Simulation summary

Task: estimate the DFT-r2SCAN result for NaSb3O4Br2 (Amm2).
Answer: hole effective mass mh* harmonically averaged over directions 1.016 m0

Q: What does DFT-PBEsol give for ZnGaSnAs3 (Imm2)?
A: The wavenumber of the lowest-lying optical phonon at the Brillouin zone centre (negative if imaginary) is 51.36 cm⁻¹.

Task: estimate the DFT-PBEsol result for Pd4Ag (R-3m) (-1% uniaxial strain parallel to [11-20]).
Answer: V/N 14.8 Å3/atom

Task: estimate the rSCAN result for Ca4SbBr5 (C2/m) (-1.5% uniaxial strain parallel to [010]).
Answer: calculated Eg 1.55 eV

Q: What does DFT-PBEsol give for TaNi2Al5 (I4/mmm)?
A: The V/N is 13.7 Å3/atom.

Task: estimate the rev-vdW-DF2 result for HfZr2S2Te4 (Cm) ((001) in-plane biaxial strain of +2.4%).
Answer: V/N 28.8 Å3/atom

Task: estimate the MACE-MPA-0 (machine-learned potential) result for Zr2Pd7 (C2/m) (remark: without LO-TO splitting).
Answer: highest-frequency Γ mode without LO–TO splitting 317 cm⁻¹

Task: estimate the HSE06+D3(BJ) result for C4H2N10O7 (Pc).
Answer: calculated Eg (direct) 3.225 eV

Task: estimate the SevenNet-l3i5 (machine-learned potential) result for CrMoO6 (P4/mmm).
Answer: wavenumber of the lowest-lying optical phonon at the Brillouin zone centre (negative if imaginary) -435.4 cm⁻¹

Task: estimate the rev-vdW-DF2 result for MoReS2Te2 (P-6m2).
Answer: mean density of states in a window of roughly ±0.2 eV centred on EF 0.332 states/eV per atom

Q: What does PBEsol+DMFT give for VReFe4 (F-43m)?
A: The largest screened d-shell local moment in the paramagnetic phase is 0.942 Bohr magnetons, the largest equal-time local magnetic moment of any d shell is 2.027 Bohr magnetons and the quasi-particle mass in units of the bare band mass is 2.119.

Task: estimate the DFT-PBEsol result for Zn4AlGaO7 (P63/mmc).
Answer: electron effective mass 0.21 m0

Q: What does DFT-r2SCAN give for ReNCl (P4/nmm) (remark: doubtful)?
A: The formation energy is 0.20 eV/atom.

Task: estimate the mBEEF result for NbMoB2 (Amm2).
Answer: mean density of states in a window of roughly ±0.2 eV centred on EF 0.375 states/eV per atom and avg. Fermi velocity vF 5.687 10⁵ m/s

Q: What does DFT-r2SCAN give for Sc3RhIr2Ge3 (Amm2)?
A: The V/N is 16.5 Å3/atom.

Q: What does DFT-r2SCAN give for Sr2NiWO6 (I4/m) (+2% uniaxial strain along [001], other dimensions held)?
A: The maximum local spin moment is 1.692 Bohr magnetons.
In experiments on unstrained Sr2NiWO6 (tetragonal B-site ordered double perovskite, I4/m), the ordered moment is 1.9 μB (for Ni, 1.5 K, neutron powder diffraction).